Na2CO3 (C2/m): calculated and measured properties

Volume. Calculations give 11.97 Å³/atom with GGA-PBE, 12.01 Å³/atom with PET-OMat-S (machine-learned potential), 10.59 Å³/atom with DFT-LDA, 12.8 Å³/atom with RPBE, 11.54 Å³/atom with PBE0, 11.68 Å³/atom with vdW-DF-cx, 11.7 Å³/atom with PBE+D4, 11.44 Å³/atom with GGA-PBEsol, 11.56 Å³/atom with HSE, 12.09 Å³/atom with revPBE+D3, 11.45 Å³/atom with revPBE+D3(BJ), 11.55 Å³/atom with PBE+D3, 11.23 Å³/atom with r²SCAN and 12.25 Å³/atom with MACE-MPA-0 (machine-learned potential). Experiment gives 11.56 Å³/atom (295 K, diffraction) and 11.52 Å³/atom (diffraction).